DFT results

Co3Pt3Al2 [Fmmm]
functional: PBEsol
volume per atom: 13.0 Å³ per atom

bcc Fe [Im-3m], +2% biaxial strain in the (001) plane
functional: revTPSS
volume per atom: 11.2 Å³ per atom
measured: unstrained Fe (Im-3m): volume 11.70 Å³/atom (8 K, diffraction)

Pb2ZrTiO6 [I4mm]
functional: r2SCAN+rVV10
volume per atom: 13.4 Å³ per atom

GeSiO4 [P21], +1.5% uniaxial strain parallel to [100]
functional: PBEsol
volume per atom: 15.9 Å³ per atom

Er2GdY3Al18 [R3m]
functional: PBE+U
volume per atom: 19.5 Å³ per atom

cubic SrSnO3 [Pm-3m], at 4 GPa
functional: SCAN
volume per atom: 13.1 Å³ per atom
measured: SrSnO3 (Pnma) at ambient pressure: volume 13.07 Å³/atom (diffraction)

AlB2As3 [P3m1], -0.8% biaxial strain in the (0001) plane
functional: rVV10
volume per atom: 17.6 Å³ per atom

Sn2Ge2SSe3 [Pm], -1% (001) biaxial strain
functional: r2SCAN+rVV10
volume per atom: 24.6 Å³ per atom

Ga3As2Sb [I-4m2]
functional: PET-OMAD-S (machine-learned potential)
volume per atom: 24.6 Å³ per atom

BaGe [P63/mmc], initialized in the NiAs-type phase
functional: r2SCAN
volume per atom: 38.1 Å³ per atom
measured: BaGe (Cmcm): volume 32.45 Å³/atom (diffraction)

BaSrHfZrO6 [P2/m], pressurized to 2 GPa
functional: SCAN
volume per atom: 14.1 Å³ per atom

Sr2HfTaO6 [P4/mmm]
functional: PBE
volume per atom: 13.8 Å³ per atom

Ge5Si3 [P3m1]
functional: PET-OMAD-S (machine-learned potential)
volume per atom: 21.6 Å³ per atom

Hg3SeTe2 [P3m1]
functional: Stillinger-Weber (force field)
volume per atom: 31.8 Å³ per atom

cubic perovskite PbVO3, spin polarization neglected
functional: PBE
volume per atom: 11.8 Å³ per atom
measured: PbVO3 (P4mm): volume 13.53 Å³/atom (300 K, diffraction)

CuGaW2O8 [P2], -1.2% uniaxial strain along [001]
functional: PET-MAD-S 1.6 (machine-learned potential)
volume per atom: 10.7 Å³ per atom

corundum-type In2O3 [R-3c]
functional: r2SCAN
volume per atom: 12.8 Å³ per atom
measured: volume 12.61 Å³/atom (diffraction)

O3-NaCoO2 [R-3m]
functional: PBE
volume per atom: 9.6 Å³ per atom

Au3PdSb [P2/m]
functional: LDA
volume per atom: 18.8 Å³ per atom

PbGe2SnTe5 [P3m1], at 2 GPa
functional: vdW-DF
volume per atom: 32.5 Å³ per atom

HfZrTi2Se8 [Cmm2]
functional: PBE
volume per atom: 24.9 Å³ per atom

AsI3 [R-3]
functional: MACE-MPA-0+D3(BJ) (machine-learned potential)
volume per atom: 35.6 Å³ per atom
measured: volume 40.19 Å³/atom (diffraction)

Cs2Ga2SO3 [R-3m]
functional: LDA
volume per atom: 21.5 Å³ per atom

NbMo [R-3m]
functional: PBEsol
volume per atom: 16.7 Å³ per atom

CaV2As2 [P-3m1], +1.5% (0001) biaxial strain
functional: LDA
volume per atom: 18.8 Å³ per atom

MgZnGeO4 [I212121], +2.4% uniaxial strain along [010]
functional: PBE
volume per atom: 12.6 Å³ per atom

monoclinic HfO2 [P21/c]
functional: LDA
volume per atom: 11.0 Å³ per atom
measured: volume 11.53 Å³/atom (diffraction)

RhPt [R-3m], +1.6% (0001) biaxial strain
functional: r2SCAN
volume per atom: 14.8 Å³ per atom

InGaAl2N4 [P-42m]
functional: r2SCAN
volume per atom: 11.8 Å³ per atom

Al3P2As [Imm2], -0.75% uniaxial strain parallel to [001]
functional: PET-OMat-S (machine-learned potential)
volume per atom: 21.7 Å³ per atom

GdRh [Pm-3m], at 4 GPa
functional: PBE
volume per atom: 20.0 Å³ per atom
measured: GdRh (Pm-3m) at ambient pressure: volume 20.27 Å³/atom (diffraction)

Ba3ZrTi2O9 [P4mm]
functional: PBEsol
volume per atom: 13.3 Å³ per atom